## ordered CaHf₀.₅Zr₀.₅O₃ in #14
HSE06 results
remark: without LO-TO splitting
highest phonon wavenumber at q = 0 (without LO–TO splitting): 790 cm⁻¹

## LiBiO₂ in #72
HSE06 results
E_form: -1.46 eV per atom

## Ti₄Ge₄BiSb₃ in #129
r²SCAN results
bulk modulus B0: 104 GPa

## ScTiCu₂As₃ in #160
r²SCAN results
volume per atom: 17.2 Å³ per atom

## Ba₂CuRuO₆ in #194
r²SCAN results
volume per atom: 13.3 Å³ per atom

## Rb₃Cu₃W₂S₇ in #4
HSE06 results
calculated minimum vertical gap between the valence and conduction bands: 0.36 eV
calculated energy gap including spin-orbit interaction: 0.35 eV

## TiCd2 in P-3m1, face: (0 0 1)
PBEsol, with faces that a learned potential relaxed and DFT didn't results
5 nm particle formation energy from slabs optimized with a machine learning potential rather than DFT: 0.217 eV per atom

## AcSBr in R-3m
r²SCAN+rVV10 results
calculated electronic band gap: 3.58 eV

## ScHf₅N₃ in #12
r²SCAN results
net magnetic moment μ: 0.00 μB per atom

## Rb₂MgSnO₄(1 0 0) in #82
r²SCAN results
surface energy γ: 0.71 J/m²

## NaSrPdAlS₄ in #82
HSE06 results
net magnetic moment μ: 0.00 μB per atom

## CoAl₃Si₂O₁₀ in #29
HSE06 results
calculated electronic band gap: 4.21 eV

## RbLi₂Te in #160
r²SCAN+rVV10 results
maximum magnetic moment on an individual atom: 0.07 Bohr magnetons
μ0M: 0.00 T
modulus of the electron spin polarization P(EF): 0.00 %

## Y26Ni4Co9PdSi13I25 in R3
r²SCAN results
volume per atom: 27.9 Å³ per atom

## Ba9Sb2Te6 in P-31m
r²SCAN+rVV10 results
volume per atom: 46.5 Å³ per atom

## Nd₃CuO₆ in #10
r²SCAN results
remark: 4f levels left out
calculated electronic band gap: 1.15 eV

## KNbO₂ in #187
r²SCAN results
net magnetic moment μ: 0.00 μB per atom

## KBiTe2 in Fd-3m
r²SCAN+rVV10 results
volume per atom: 36.0 Å³ per atom

## ZnGa2P2S in Pmn21
r²SCAN results
bulk modulus B0: 83 GPa

## HfZr₁₁Si₆ in #42
r²SCAN results
shear modulus: 97 GPa
Young's modulus E: 234 GPa

## Mg₂GeTe₄(0 0 1) in #82
r²SCAN+rVV10 results
surface energy γ: 0.45 J/m²

## SrCa₃CdO₅ in #71
HSE06 results
calculated electronic band gap: 2.72 eV

## AgNbO3 in P21/c
r²SCAN results
bulk modulus B0: 122 GPa

## ordered Zr₀.₅Ti₀.₅Se₂(0 0 1) in #10
r²SCAN+rVV10 results
surface energy γ: 0.17 J/m²

## LiTbP4O12 in C2/c
r²SCAN results
elongation of the Wulff shape: 1.05
flatness of the Wulff polyhedron: 1.12
Wulff-shape surface energy Σγ_hkl A_hkl/ΣA_hkl: 0.84 J/m²
nanoparticle formation energy (size 5 nm): -2.587 eV per atom

## BiGaWO₆ in #159
DD-r²SCANH with spin-orbit coupling results
smallest vertical gap relative to the band gap Eg, both from DD-r2SCANH: 0.10 eV

## Fe₂AlGeSi in #51
r²SCAN results
calculated electronic band gap: 0.00 eV

## Mg₄Bi₃ in #164
r²SCAN+rVV10 results
net magnetic moment μ: 0.00 μB per atom

## dicobalt boride (Co₂B) in #70
r²SCAN results
volume per atom: 8.6 Å³ per atom
expt.: Co2B (I4/mcm): volume = 8.85 Å³/atom (diffraction)

## Zr₃Co₄Si₄ in #71
PBEsol results
line resistivity at 8 nm linewidth and 300 K (square cross-section): 35.7 uOhm cm

## Cu₅TeS₂ in #109
a learned potential, on a structure that the potential relaxed and DFT didn't results
MLIP-relaxed volume (no DFT relaxation): 17.57 Å³ per atom
formation energy from a machine-learning potential on its own relaxed structure without DFT relaxation: -0.079 eV per atom
ΔE_MLIP vs. competing phases (MLIP-relaxed, not DFT-relaxed): 129 meV/atom

## Ni3Al2Si3 in R-3m, (10-17) surface, no spin
r²SCAN results
surface energy γ: 1.56 J/m²